DFT results

We ran PBE on vacancy-ordered double perovskite SnCs2Br6 (Fm-3m) and found that its Hill shear modulus is 4.52 GPa, its Hill-averaged Young's modulus is 11.48 GPa, its C11 is 12.80 GPa, its C12 is 6.09 GPa and its C44 is 5.51 GPa.
We ran MACE-MPA-0 (machine-learned potential) on RuFeNiAl (F-43m) and found that its Hill shear modulus is 71.77 GPa, its Hill-averaged Young's modulus is 192.0 GPa, its C11 is 243.5 GPa, its C12 is 173.3 GPa, its C44 is 115.4 GPa and its ν_VRH is 0.337.
When tetragonal Cd2SeTe (P-4m2) is calculated with PBEsol, the Hill shear modulus is 14.53 GPa, the Hill-averaged Young's modulus is 39.46 GPa, the C11 is 71.21 GPa, the C12 is 28.62 GPa and the C13 is 40.49 GPa.
When fcc Fe (Fm-3m) is calculated with EAM (force field) (remark: not the ground state), the Hill shear modulus is 12.38 GPa, the Hill-averaged Young's modulus is 34.38 GPa, the C11 is 68.84 GPa, the C12 is 43.10 GPa, the C44 is 12.06 GPa and the ν_VRH is 0.389. Experimentally, it has a Young's modulus of 120 GPa (austenite (fcc), 1185 K, dynamic technique), a C11 of 154 GPa (fcc, 1428 K), a C12 of 122 GPa (γ (fcc), single crystal, 1428 K, adiabatic, approximate) and a C44 of 77 GPa (γ (fcc), single crystal, 1428 K, adiabatic, approximate). Experimentally, Fe (Im-3m) has a shear modulus of 81.6 GPa (293 K) and a Poisson's ratio of 0.291 (isotropic-solid value).
We ran MACE-MPA-0 (machine-learned potential) on Al2NbSbO8 (Cm) and found that its Hill shear modulus is 72.80 GPa, its Hill-averaged Young's modulus is 190.4 GPa, its ν_VRH is 0.307, its longitudinal wave velocity of the polycrystalline aggregate is 7.638 km s⁻¹, its isotropic aggregate VS is 4.027 km s⁻¹ and its ΘD (elastic) is 581.9 K.
When monoclinic Ba2Sb2O5 (P21/c) is calculated with SevenNet-l3i5 (machine-learned potential), the Hill shear modulus is 21.70 GPa, the Hill-averaged Young's modulus is 52.97 GPa, the ν_VRH is 0.221, the longitudinal wave velocity of the polycrystalline aggregate is 3.225 km s⁻¹, the isotropic aggregate VS is 1.931 km s⁻¹ and the ΘD (elastic) is 238.5 K.
When hexagonal Na6AsBi (P-6m2) is calculated with PBE+D3(BJ) (remark: doubtful), the Hill shear modulus is 11.90 GPa, the Hill-averaged Young's modulus is 30.15 GPa, the C11 is 41.04 GPa, the C12 is 19.97 GPa, the C13 is 4.19 GPa and the C33 is 55.79 GPa.
We ran MACE-MPA-0 (machine-learned potential) on tetragonal ZrGeTe (P4/nmm) (remark: doubtful: it relaxed to a cell whose proportions differ from the given one's by over 8%) and found that its Hill shear modulus is 67.67 GPa, its Hill-averaged Young's modulus is 162.2 GPa, its C11 is 173.7 GPa, its C12 is 61.00 GPa, its C13 is 54.07 GPa and its C33 is 129.8 GPa.
We ran r²SCAN on cubic AlCuRu (F-43m) (remark: doubtful) and found that its Hill shear modulus is 16.38 GPa, its Hill-averaged Young's modulus is 47.49 GPa, its C11 is 174.7 GPa, its C12 is 148.2 GPa, its C44 is 18.91 GPa and its ν_VRH is 0.450.
When tetragonal Ga2InB2N5 (I-4m2) is calculated with PET-MAD-S 1.6 (machine-learned potential), the Hill shear modulus is 125.3 GPa, the Hill-averaged Young's modulus is 318.4 GPa, the C11 is 430.8 GPa, the C12 is 67.17 GPa, the C13 is 165.7 GPa and the C33 is 439.5 GPa.
When Si (Ia-3) is calculated with RPBE (remark: doubtful), the Hill shear modulus is 59.53 GPa, the Hill-averaged Young's modulus is 143.1 GPa, the C11 is 162.1 GPa, the C12 is 38.75 GPa, the C44 is 58.17 GPa and the ν_VRH is 0.201. In the lab, Si (Fd-3m) shows a shear modulus of 68.1 GPa (treated as isotropic solid) and a Poisson's ratio of 0.23 (substrate). In the lab, Si (diamond, Fd-3m) shows a Young's modulus of 169 GPa (298 K, in the (111) plane).
When cubic MoO3 is calculated with PBE, the Hill shear modulus is 112.2 GPa, the Hill-averaged Young's modulus is 285.6 GPa, the C11 is 536.3 GPa, the C12 is 46.52 GPa, the C44 is 62.42 GPa and the ν_VRH is 0.273.
When cubic MgO (Fm-3m) is calculated with PET-MAD-S 1.6 (machine-learned potential), the Hill shear modulus is 137.0 GPa, the Hill-averaged Young's modulus is 320.9 GPa, the C11 is 310.5 GPa, the C12 is 88.61 GPa, the C44 is 157.8 GPa and the ν_VRH is 0.171. Measurements on it find a shear modulus of 130.3 GPa (periclase, 298 K, isotropic average), a Young's modulus of 310 GPa (ceramic, 298 K), a C11 of 296 GPa (single crystal, 298 K), a C12 of 95 GPa (cubic, single crystal, 298 K), a C44 of 148 GPa (single crystal, 298 K, adiabatic) and a Poisson's ratio of 0.183 (rock salt, 300 K, Hill average from single-crystal constants, ultrasonic pulse).
When zincblende HgTe is calculated with PBEsol, the Hill shear modulus is 14.24 GPa, the Hill-averaged Young's modulus is 38.37 GPa, the C11 is 52.47 GPa, the C12 is 36.51 GPa, the C44 is 20.98 GPa and the ν_VRH is 0.347. Experiment gives it a shear modulus of 14.7 GPa, a Young's modulus of 39.4 GPa (290 K, Hill average from single-crystal stiffnesses), a C11 of 54.8 GPa (zincblende, 290 K), a C12 of 36.6 GPa (zinc blende, 300 K), a C44 of 21.16 GPa (single crystal, 290 K, ultrasonic) and a Poisson's ratio of 0.35 (290 K, Hill average from single-crystal stiffnesses).
When tetragonal AgZnPt2 (P4/mmm) is calculated with MACE-MPA-0 (machine-learned potential), the Hill shear modulus is 54.99 GPa, the Hill-averaged Young's modulus is 147.3 GPa, the C11 is 204.7 GPa, the C12 is 130.9 GPa, the C13 is 129.3 GPa and the C33 is 188.7 GPa.
We ran PBE on CuAu-ordered GaAlAs2 (P-4m2) and found that its Hill shear modulus is 40.21 GPa and its Hill-averaged Young's modulus is 99.79 GPa.
We ran MACE-MPA-0 (machine-learned potential) on Ba2CoMoO6 (P4/mmm) and found that its Hill shear modulus is 54.28 GPa, its Hill-averaged Young's modulus is 137.1 GPa, its C11 is 209.0 GPa, its C12 is 94.45 GPa, its C13 is 58.39 GPa and its C33 is 101.3 GPa.
We ran PET-OMat-S (machine-learned potential) on hexagonal AlHf6BSb (P-6) and found that its Hill shear modulus is 73.91 GPa, its Hill-averaged Young's modulus is 184.2 GPa, its C11 is 213.6 GPa, its C12 is 60.45 GPa, its C13 is 89.01 GPa and its C33 is 184.5 GPa.
When trigonal TiAl2PbO6 (P-3m1) is calculated with SevenNet-l3i5 (machine-learned potential), the Hill shear modulus is 50.99 GPa, the Hill-averaged Young's modulus is 136.8 GPa, the C11 is 171.2 GPa, the C12 is 100.4 GPa, the C13 is 133.8 GPa and the C33 is 290.7 GPa.
We ran MACE-MPA-0 (machine-learned potential) on Hg6S4SeTe (P3m1) and found that its Hill shear modulus is 13.16 GPa, its Hill-averaged Young's modulus is 35.73 GPa, its C11 is 59.37 GPa, its C12 is 34.81 GPa, its C13 is 28.93 GPa and its C33 is 72.31 GPa.
When cubic HfO2 (Pa-3) is calculated with MACE-MPA-0 (machine-learned potential), the Hill shear modulus is 104.7 GPa, the Hill-averaged Young's modulus is 273.9 GPa, the C11 is 413.3 GPa, the C12 is 149.7 GPa, the C44 is 89.73 GPa and the ν_VRH is 0.308. In experiments on HfO2 (P21/c), the shear modulus is 109.2 GPa (powder, sonic resonance at room temperature). In experiments on HfO2 (phase not stated), the Young's modulus is 220 GPa and the Poisson's ratio is 0.25 (bulk value).
We ran PET-OMAD-S (machine-learned potential) on trigonal YGaN2 (P3m1) and found that its Hill shear modulus is 23.67 GPa, its Hill-averaged Young's modulus is 66.87 GPa, its C11 is 182.5 GPa, its C12 is 90.09 GPa, its C13 is 101.5 GPa and its C33 is 197.1 GPa.
We ran MACE-MPA-0 (machine-learned potential) on hexagonal La2SSe2 (P-6m2) and found that its Hill shear modulus is 13.25 GPa, its Hill-averaged Young's modulus is 36.48 GPa, its C11 is 80.81 GPa, its C12 is 64.93 GPa, its C13 is 9.50 GPa and its C33 is 114.7 GPa.
We ran PET-MAD-S 1.6 (machine-learned potential) on hexagonal W2MoN3 (P-62c) and found that its Hill shear modulus is 128.6 GPa, its Hill-averaged Young's modulus is 340.8 GPa, its C11 is 509.4 GPa, its C12 is 202.1 GPa, its C13 is 228.7 GPa and its C33 is 609.8 GPa.
When Mg6SSe5 (Cm) is calculated with PET-OMAD-S (machine-learned potential), the Hill shear modulus is 12.20 GPa, the Hill-averaged Young's modulus is 33.73 GPa, the ν_VRH is 0.382, the longitudinal wave velocity of the polycrystalline aggregate is 4.538 km s⁻¹, the isotropic aggregate VS is 1.982 km s⁻¹ and the ΘD (elastic) is 226.3 K.
We ran PBEsol on cubic Zn3CdO4 (P-43m) and found that its Hill shear modulus is 31.39 GPa, its Hill-averaged Young's modulus is 87.34 GPa, its C11 is 155.4 GPa, its C12 is 123.2 GPa and its C44 is 48.99 GPa.
We ran SevenNet-l3i5 (machine-learned potential) on MgCd2ZnO4 (P3m1) and found that its Hill shear modulus is 26.51 GPa, its Hill-averaged Young's modulus is 73.30 GPa, its C11 is 134.7 GPa, its C12 is 79.63 GPa, its C13 is 84.98 GPa and its C33 is 177.0 GPa.
We ran optB88-vdW on cubic TiBaO3 and found that its Hill shear modulus is 111.3 GPa, its Hill-averaged Young's modulus is 274.0 GPa, its C11 is 295.3 GPa, its C12 is 106.4 GPa and its C44 is 124.3 GPa. As measured, it has a Young's modulus of 120 GPa (cubic, ceramic, above Tc), a C11 of 214 GPa (cubic), a C12 of 140 GPa (cubic) and a C44 of 108 GPa (cubic, single crystal, paraelectric phase). As measured, TiBaO3 (tetragonal, P4mm) has a shear modulus of 67 GPa (293 K, polycrystal average from single-crystal data).
We ran PET-OMAD-S (machine-learned potential) on tetragonal Nb2TiHf2N5 (I4mm) and found that its Hill shear modulus is 148.8 GPa, its Hill-averaged Young's modulus is 378.0 GPa, its C11 is 484.8 GPa, its C12 is 248.7 GPa, its C13 is 119.2 GPa and its C33 is 531.1 GPa.
When tetragonal Zr2LaKO6 (P4/mmm) is calculated with MACE-MPA-0 (machine-learned potential), the Hill shear modulus is 79.35 GPa, the Hill-averaged Young's modulus is 205.0 GPa, the C11 is 291.8 GPa, the C12 is 82.65 GPa, the C13 is 99.60 GPa and the C33 is 334.2 GPa.
We ran PET-OMat-S (machine-learned potential) on Mn2HgPb (P4/mmm) (remark: not the ground state) and found that its Hill shear modulus is 7.77 GPa, its Hill-averaged Young's modulus is 22.02 GPa, its ν_VRH is 0.416, its longitudinal wave velocity of the polycrystalline aggregate is 2.267 km s⁻¹, its isotropic aggregate VS is 0.860 km s⁻¹ and its ΘD (elastic) is 106.2 K.
We ran PET-OMat-S (machine-learned potential) on CeNiPdAl3 (P63/mmc) and found that its Hill shear modulus is 64.16 GPa, its Hill-averaged Young's modulus is 160.4 GPa, its C11 is 174.8 GPa, its C12 is 55.44 GPa, its C13 is 75.33 GPa and its C33 is 208.0 GPa.